Simulation summary

| crystal | symmetry | case | theory | remark | result | observed |
|---|---|---|---|---|---|---|
| orthorhombic CrMnZnTe₃ | Imm2, No. 44 | - | r²SCAN+rVV10 | - | net magnetization 0.67 μ_B/atom | - |
| tetragonal V₂Ti₅N₈ | I4/mmm, No. 139 | - | r2SCAN meta-GGA | - | formation energy per atom -1.64 eV/atom | - |
| SrCoSb2S5 | Cmcm | - | r2SCAN meta-GGA | - | computed direct band gap 0.57 eV | - |
| VWB | Pnma | - | r2SCAN meta-GGA | - | formation energy per atom -0.53 eV/atom | - |
| rhombohedral GaInMn₆Zr₂Hf₂ | R3̄m, No. 166 | - | r²SCAN+DMFT at 600 K with a fixed double counting, paramagnetic | - | charge gap of the paramagnetic DMFT solution 0.0 eV; instantaneous local moment from dynamical mean-field theory 2.56 μB; long-time local moment from DMFT 1.54 μB | - |
| trigonal Mg₃SbAs | P3m1, No. 156 | - | QSGW with the vertex | - | E_g (QSGW with vertex corrections) 1.44 eV; vertex-corrected QSGW direct band gap 1.62 eV | - |
| monoclinic ZrAl₄Mg₂SiN₈ | Pm, No. 6 | - | HSE06 hybrid DFT | - | computed E_g (with SOC) 2.85 eV | - |
| monoclinic OsTm₄NdTe₄ | Cm, No. 8 | compare: mixture | DFT (PBEsol) | 4f levels left out | PBEsol band gap 0.00 eV | - |
| LuFe2Ge2 | I4/mmm | - | r2SCAN meta-GGA | - | computed bandgap 0.00 eV | band gap = 0 eV (metallic, no gap) |
| tetragonal Mn₂ThGeSi | I4mm, No. 107 | - | r2SCAN meta-GGA | - | average volume per atom 18.2 A^3/atom | - |
| trigonal Cu₆NiCo₂ | P3̄m1, No. 164 | - | r2SCAN meta-GGA | the magnetic order is undecided | maximum local magnetic moment 1.96 μB; magnetization 0.00 T; magnitude of the spin polarization at the Fermi level 0.00 %; energy change from FM to the most stable non-FM ordering -1 meV per magnetic atom | - |
| PbSn6GeS8 | Cm | - | r²SCAN+rVV10 | - | net magnetization 0.00 μ_B/atom | - |
| orthorhombic GaBiO₃ | Pmc2₁, No. 26 | - | HSE06 hybrid DFT | - | computed bandgap 3.45 eV | - |
| rutile-type ZrO2 | P42/mnm | - | HSE06 hybrid DFT | - | computed bandgap 5.25 eV | ZrO2 (phase not stated): band gap = 5.8 eV (gate oxide) |
| tetragonal SnCuSbS₄ | P4₁22, No. 91 | - | r²SCAN+rVV10 | - | net magnetization 0.00 μ_B/atom | - |
| monoclinic Fe₁₅CaAs₃₂ | C2/m, No. 12 | - | r2SCAN meta-GGA | - | bulk elastic modulus 97 GPa | - |